Simulation summary

Q: What does DFT-LDA give for SiH3I (Pmn21, #31) (under 3 GPa)?
A: The wavenumber of the lowest-lying optical phonon at the Brillouin zone centre (negative if imaginary) is 64.01 cm^-1.

Q: What does DFT (PBEsol) give for CdHfAs2 (R-3m, #166)?
A: The wavenumber of the lowest-lying optical phonon at the Brillouin zone centre (negative if imaginary) is 63.15 cm^-1.

Task: estimate the DFT (PBEsol) result for ceria (CeO2) (Fm-3m, #225) (-4.5% (110) biaxial strain).
Answer: wavenumber of the lowest-lying optical phonon at the Brillouin zone centre (negative if imaginary) 283.2 cm^-1, ⟨ε_∞⟩ 7.532 and static refractive index n(0) averaged over directions 2.744
In experiments on unstrained CeO2 (Fm-3m), the electronic permittivity is 5.31 (single crystal, transmissivity and reflectivity) and the refractive index is 2.18 (at 550 nm).

Task: estimate the PET-MAD-S 1.6 (machine-learned potential) result for Al3Y (Pm-3m, #221) (lattice fixed to that of Mg3Y).
Answer: wavenumber of the lowest-lying optical phonon at the Brillouin zone centre (negative if imaginary) -36.95 cm^-1

Task: estimate the DFT (PBEsol) result for KGeP (R3m, #160).
Answer: wavenumber of the lowest-lying optical phonon at the Brillouin zone centre (negative if imaginary) 96.62 cm^-1

Task: estimate the DFT (PBEsol) result for KFeO3 (R3).
Answer: wavenumber of the lowest-lying optical phonon at the Brillouin zone centre (negative if imaginary) 139.3 cm^-1

Q: What does HSE06 hybrid DFT give for SrBi2O6 (P-31m, #162) (+4.5% biaxial (10-10) strain at constant perpendicular cell length)?
A: The wavenumber of the lowest-lying optical phonon at the Brillouin zone centre (negative if imaginary) is 66.94 cm^-1.

Q: What does r2SCAN+rVV10 give for Hf3PtS3Se5 (P3m1)?
A: The wavenumber of the lowest-lying optical phonon at the Brillouin zone centre (negative if imaginary) is 16.42 cm^-1.

Q: What does DFT (PBEsol) give for Mg2GeO4 (Imma)?
A: The wavenumber of the lowest-lying optical phonon at the Brillouin zone centre (negative if imaginary) is 151.3 cm^-1.

Task: estimate the DFT (PBEsol) result for MoS3 (molybdenum trisulfide) (Imma, #74) (-1% (001) biaxial strain).
Answer: wavenumber of the lowest-lying optical phonon at the Brillouin zone centre (negative if imaginary) -160.6 cm^-1

Q: What does r2SCAN meta-GGA give for Heusler ZrPd2Al (Fm-3m, #225)?
A: The wavenumber of the lowest-lying optical phonon at the Brillouin zone centre (negative if imaginary) is 67.66 cm^-1.

Q: What does r2SCAN meta-GGA give for Mg2Pb3S5 (R-3m)?
A: The wavenumber of the lowest-lying optical phonon at the Brillouin zone centre (negative if imaginary) is 37.05 cm^-1.

Task: estimate the r2SCAN meta-GGA result for LaLuCo2Si2 (Imma) (+2.4% uniaxial strain along [100], other dimensions held).
Answer: wavenumber of the lowest-lying optical phonon at the Brillouin zone centre (negative if imaginary) 90.89 cm^-1

Task: estimate the r2SCAN meta-GGA result for Mg2YSi2 (P4/mmm, #123) (-0.8% (001) biaxial strain).
Answer: wavenumber of the lowest-lying optical phonon at the Brillouin zone centre (negative if imaginary) 151.9 cm^-1

Task: estimate the rVV10 result for BiSI (bismuth sulfoiodide) (P21/m, #11) (lattice fixed to that of BiSBr).
Answer: wavenumber of the lowest-lying optical phonon at the Brillouin zone centre (negative if imaginary) 45.81 cm^-1

Task: estimate the DFT (PBEsol) result for ScFeO3 (Amm2) (remark: not the ground state).
Answer: wavenumber of the lowest-lying optical phonon at the Brillouin zone centre (negative if imaginary) 172.8 cm^-1